Simulation summary

[PBE+D3(BJ)] tetragonal CuSnO₂ in P4mm, 2D sheet, 2 layers (remark: doubtful: the k-mesh, or the interpolation on it, may be too coarse): work function = 5.00 eV
[DFT (r2SCAN)] B20 MnSi in P213, (001) surface, 8.9 Å film (remark: doubtful): work function = 4.43 eV
[DFT (PBE)] (1 1 0) tetragonal MoCu₂Al surface in P4/mmm, 7.9 Å film: work function = 4.42 eV
[DFT (PBE)] (1 1 1) cubic TeS₃ surface in Im-3m, 8.0 Å film: work function = 5.91 eV
[optB86b-vdW] (1 1 0) full-Heusler CrCo₂Al surface, 8.0 Å film (remark: doubtful): work function = 5.02 eV
[DFT (PBE)] LiPd2Sn, (110) film, about 9 Å thick, with Hf for the outermost Sn: work function = 4.07 eV
[vdW-DF-cx] rhombohedral C in R-3m, 2D sheet, 3 layers (remark: doubtful): work function = 4.51 eV [expt.: C (graphene, P63/mmc): work function 4.6 eV (monolayer)]
[HSEsol] Li₂VO₂F, (100) slab, about 9 Å thick (on the ordered crystal's own axes): work function = 3.15 eV
[DFT (PBEsol)] Ni2CuAl3 in Cmmm, (010) surface, 18.4 Å film: work function = 4.70 eV
[DFT (PBEsol)] YbSi, (001) slab, about 8 Å thick, with C for the outermost Si (remark: doubtful): work function = 2.18 eV
[DFT (PBE)] (11-20) Nb₂SC MAX phase surface in P6₃/mmc, 6.5 Å film: work function = 4.08 eV
[DFT (LDA)] (1 0 0) tetragonal LuNi₂B₂C surface in I4/mmm, 6.8 Å film: work function = 4.58 eV